formula, space group, system, theory, remark, result, experimental value
MoNbSe4, "C2/m, no. 12", "sheet, 1 monolayer", r2SCAN+D3(BJ), -, nearest-neighbor distance averaged over all atoms 2.548 Å; thickness between the outermost atoms 3.362 Å; lattice parameter a 3.394 Å; unit-cell parameter b 5.878 Å, -
HfSr2Te4, "Pbam, no. 55", "(010) surface plane, 13.1 Å thick layer", HSE, -, E_vac − E_VBM 4.88 eV, -
IrRuO4, "I4_1md, no. 109", -, HSEsol+SOC, -, computed E_gap 0.00 eV, -
Al2PAs, P1, "neutral P vacancy (site 3 of 4), 32-atom cell", GGA-PBEsol, doubtful: it relaxed to a cell whose proportions differ from the given one's by over 8%, total spin moment per cell 0.570 μ_B; maximum local spin moment 0.033 μ_B, -
GaAl3InBP6, "Cm, no. 8", -, MACE-MPA-0 (machine-learned potential), -, ΔH_f -0.32 eV/atom, -
NaHF2, "Pnnm, no. 58", "(001) surface plane, 5.2 Å thick layer", GW (G₀W₀@r2SCAN), doubtful, computed E_gap 11.61 eV, -
ZnCd5Se3Te3, "P3m1, no. 156", "V_Te⁰ (site 1 of 3), 36-atom host supercell, chemical potentials taken from the elemental phases", r²SCAN, -, defect formation enthalpy ΔH_f 2.52 eV, -
MoSi7C8, I-4m2, "Sb substituting for Si (site 1 of 2), 1 in 14", TM, doubtful: it includes the strain energy of another functional's geometry, ΔE_sub 3.60 eV, -
Ga6NP3As2, "Pm, no. 6", -, r²SCAN, -, lattice parameter a 6.579 Å; unit-cell parameter b 3.805 Å; c 9.283 Å, -
ZrGe2Si3N8, "Imm2, no. 44", "V_N⁰ (next to 1 Ge, 2 Si and 1 Zr), 28-atom host supercell, chemical potentials taken from the elemental phases", SevenNet-l3i5 (machine-learned potential), -, defect formation enthalpy ΔH_f 2.10 eV, -
chalcopyrite CdGeP2, -, -, MS2, -, atomic volume 22.5 Å^3/atom, volume = 22.15 Å³/atom (diffraction)
SnHgEuS4, "Ama2, no. 40", -, GGA-PBEsol, -, lattice parameter a 10.17 Å; unit-cell parameter b 10.14 Å; c 6.560 Å, -
GaBiTeO6, "P312, no. 149", "(11-20) surface plane, 10.4 Å thick layer", HSEsol+SOC, -, computed E_gap 3.32 eV, "bulk GaBiTeO6 (P312): band gap = 3.49 eV (298 K, UV-vis diffuse reflectance)"
Ti2HfO, -, "(100) film, thickness t ≈ 9 Å (ordered-cell indices), Ge substitution at the outermost Ti sites", r²SCAN, -, electron work function 4.39 eV, -
NaICl2, "P6_3/mmc, no. 194", -, r²SCAN, -, conduction-band effective mass 0.61 m₀, -
Pd2CuSn, P4/mmm, "neutral Cu-on-Sn antisite, 32-atom cell, from the pure elements", r²SCAN, -, defect formation enthalpy ΔH_f 0.47 eV, -